Computed values

Crystal; Symmetry; Case; measured; Method; Volume per atom [Å^3/atom]
MgSO4; Cmcm; -; volume 10.96 Å³/atom (4 K, diffraction); PBEsol; 11.0
gallium vanadate; Cmmm; -; -; PBEsol; 9.9
Ga6AlP7; R3m; -; -; GFN1-xTB (tight binding); 22.3
Sc2In2Al3N7; R3m; -3% biaxial strain in the (0001) plane; -; PBEsol; 9.9
InGaAl2O6; Cm; -1% biaxial strain in the (001) plane; -; PET-MAD-S 1.6 (machine-learned potential); 10.2
niobium phosphide; P6_3/mmc; -; -; WC; 19.0
MgGeSi2O7; C2; -; -; PBEsol; 10.4
MnFe; Pm-3m; -1.5% uniaxial strain along [111]; -; PBEsol; 10.6
LaLuAl2O6; I-42m; +1% biaxial strain in the (001) plane; -; MACE-MPA-0 (machine-learned potential); 10.7
BiRuO3; R3c; -; -; PBE; 12.4
HfTa3O8; Immm; -; -; SevenNet-l3i5 (machine-learned potential); 12.2
TaNb2AsP2; Cm; +2% uniaxial strain along [100]; -; r2SCAN; 16.6
Cu; Fm-3m; -; volume 11.60 Å³/atom (diffraction); rSCAN; 11.5
Ru2PtNiSi4; Pm; -; -; PET-OMat-S (machine-learned potential); 13.7
ilmenite-type MgGeO3; R-3; -; volume 9.67 Å³/atom (diffraction); rigid-ion Morse (force field); 9.9
Mg3In3Si2; Pm; -2.4% biaxial strain in the (001) plane; -; PBE; 22.5
W3TiSi5; Cm; -; -; PBEsol; 13.9
Ti2HfCN2; Immm; -0.8% biaxial strain in the (100) plane; -; PBEsol; 10.2
InGaBi2; R-3m; -; -; PET-MAD-S 1.6 (machine-learned potential); 28.4
Sr2TiPbO6; Amm2; -; -; SevenNet-l3i5 (machine-learned potential); 14.4
BaAl2SnO6; R32; -; -; SevenNet-0+D3(BJ) (machine-learned potential); 11.2
SnGe3; P-3m1; +0.8% biaxial strain in the (0001) plane; -; PET-OMat-S (machine-learned potential); 27.4
Hg4Se3S; P-43m; +2.4% biaxial strain in the (001) plane; -; PET-MAD-S 1.6+D3(BJ) (machine-learned potential); 28.6
In6Al2N7P; Cm; -; -; PET-OMat-S (machine-learned potential); 15.7